1. RhAl3 (110) surface (P4/mmm), 10.1 Å film: GGA-PBEsol average DOS within approximately ±0.2 eV of the Fermi level 0.604 states/eV per atom
2. Mo2SSe3 (Pmn21), ultrathin sheet, 1 layer: rev-vdW-DF2 (remark: doubtful) electron affinity 4.29 eV
3. ThRu2B2 (Fddd), point defect V_B×, 30-atom cell, from the pure elements: GGA-PBEsol E_f 2.31 eV
4. Ge3Sb2Se6 (Cm), point defect Cd_Sb (site 1 of 2), 1 in 6: r2SCAN+rVV10 cell parameter a 6.779 Å, b 3.915 Å, cell length c 20.62 Å, average distance from the impurity site to the 6 nearest atoms 2.832 Å, atomic volume change ΔΩ/Ω0 -0.743 %
5. Ta2O5 (ditantalum pentoxide) (Pmmn), (010) facet, 13.1 Å film: GGA-PBE electron affinity 4.53 eV [measured: Ta2O5 (phase not stated): electron affinity 3.2 eV]
6. PtNiGe2 (Pmn21), (100) surface, 5.5 Å film: SevenNet-0 (machine-learned potential) specific surface energy 0.95 J m-2
7. Zn6SSe5 (P1): GGA-PBEsol calculated maximum bandgap in the neighbourhood of the Fermi energy 1.344 eV, calculated gap between the highest occupied and lowest unoccupied levels 1.344 eV
8. CuAl6 (C2/m): GGA-PBE average DOS within approximately ±0.4 eV of the Fermi level 0.394 states/eV per atom
9. ThTc2Si2 (I4/mmm), point defect Si_Tc×, under +1.6% of biaxial strain in the (001) plane (on the ordered crystal's own axes), 25-atom cell: r²SCAN average DOS within approximately ±0.4 eV of the Fermi level 0.717 states/eV per atom
10. alpha-stannous selenide (Pnma), ultrathin sheet, 2 layers: LDA electron affinity 3.86 eV [measured: SnSe (orthorhombic (GeS-type, Pnma)): electron affinity 4.03 eV ((100) face, photoemission plus optical absorption)]
11. ScTaMnCo (P4mm), (110) surface, 4.3 Å film: r²SCAN (remark: doubtful) specific surface energy 2.28 J m-2
12. Ni2Cu3Ag (Amm2): MACE-MPA-0 (machine-learned potential) incompressibility 138 GPa